Calculated properties

SnSi$_2$Ge$_3$ (P3m1) by PBEsol => volume per atom 23.7 A^3/atom
α-LaC$_2$ by PBE => volume per atom 17.1 A^3/atom; vs experiment: volume = 16.95 Å³/atom (diffraction)
fcc Ir (Fm$\bar{3}$m) by PET-OMAD-S (machine-learned potential) => volume per atom 14.0 A^3/atom; vs experiment: volume = 14.15 Å³/atom (diffraction)
Lu$_2$HgCd intermetallic (I4/mmm) by MACE-MPA-0 (machine-learned potential) => volume per atom 24.5 A^3/atom
B3 BeTe by SevenNet-l3i5 (machine-learned potential) => volume per atom 22.8 A^3/atom
sodium manganese chloride (Na$_2$MnCl$_4$) (Pbam) by CHGNet 0.3.0 (machine-learned potential) => volume per atom 23.2 A^3/atom; vs experiment: volume = 22.66 Å³/atom (diffraction)
Y2Si3N4O3 (P-421m) by MACE-MPA-0 (machine-learned potential) => volume per atom 12.0 A^3/atom
Au3CuSn4 (C2/m) by PBEsol => volume per atom 21.4 A^3/atom